DFT results

With MACE-MPA-0 (machine-learned potential), we obtain for Al5Ti [No. 12] an average volume per atom of 16.1 Å^3/atom.
With HISS, we obtain for AlAs2Hf6 [No. 189] an average volume per atom of 19.4 Å^3/atom.
With r2SCAN+D3(BJ), we obtain for Pt2S6Sn [No. 12] an average volume per atom of 20.5 Å^3/atom.
Calculations on GaSb [I-4m2] with DFT (PBEsol) yield an average volume per atom of 22.8 Å^3/atom.
Experiment gives CaGePt (Pnma) a volume of 19.59 Å³/atom (diffraction). Calculations on CaGePt [No. 198] with r2SCAN meta-GGA yield an average volume per atom of 22.5 Å^3/atom.
Experimentally, CrGaSe3 (Pnma) has a volume of 23.41 Å³/atom (diffraction). With r2SCAN+rVV10, we obtain for CrGaSe3 [No. 11] an average volume per atom of 23.5 Å^3/atom.
Calculations on Pt2AgCu4 [R3m] with EAM (force field) yield an average volume per atom of 13.3 Å^3/atom.
Calculations on Sc8Te7Se5 [P1] with MACE-MPA-0 (machine-learned potential) yield an average volume per atom of 28.1 Å^3/atom.
When Mg3BN3 (P63/mmc) is measured, the volume is 12.46 Å³/atom (diffraction). With DFT (PBEsol), we obtain for magnesium boron nitride [No. 123] an average volume per atom of 10.7 Å^3/atom.
Calculations on N2OTaY [No. 46] with vdW-DF2 yield an average volume per atom of 13.3 Å^3/atom.
Calculations on S4SnZr [No. 26] with PET-OMAD-S+D3(BJ) (machine-learned potential) yield an average volume per atom of 21.1 Å^3/atom.
Calculations on Ag2GeHgSTe3 [No. 8] with r2SCAN meta-GGA yield an average volume per atom of 29.8 Å^3/atom.
With r2SCAN meta-GGA, we obtain for Al2As3In4P3 [No. 146] an average volume per atom of 25.1 Å^3/atom.
With vdW-DF-cx, we obtain for Cd3Se2Te2Zn [No. 5] an average volume per atom of 30.2 Å^3/atom.
With DFT (PBEsol), we obtain for ErMn2Si2 [No. 139] an average volume per atom of 15.0 Å^3/atom.
Calculations on SrMoO3 [Imma] with PET-OMat-S (machine-learned potential) yield an average volume per atom of 13.3 Å^3/atom.